Calculated properties

Formula & Symmetry & Method & Mean atomic volume [Å³ per atom] & experimental value \\
\hline
CaMgInZn₄ & I4̄m2 & PBEsol & 18.8 & - \\
TaW₅Au₂ & P4̄m2 & PET-OMAD-S (machine-learned potential) & 16.1 & - \\
Ra2NaAg3Si2S8 & P2 & PET-MAD-S 1.6 (machine-learned potential) & 24.6 & - \\
NaTaN2 & R-3m & PBEsol & 11.8 & - \\
MgLuScB6 & P-6m2 & r²SCAN & 10.3 & - \\
TbPt₂In & P6₃/mmc & PET-OMat-S (machine-learned potential) & 20.7 & - \\
ordered LaP₀.₅As₀.₅ & R3̄m & r²SCAN & 28.8 & - \\
SrScSb & P4/nmm & r²SCAN & 30.1 & - \\
IrRh2Co5 & I4/mmm & PBEsol & 11.7 & - \\
RhSn & P63/mmc & PET-OMAD-S (machine-learned potential) & 18.7 & RhSn (P213): volume = 16.90 Å³/atom (diffraction) \\
NbSe & P-6m2 & rVV10 & 18.8 & - \\
Ta₃Mo₅ & I4/mmm & r²SCAN & 16.4 & - \\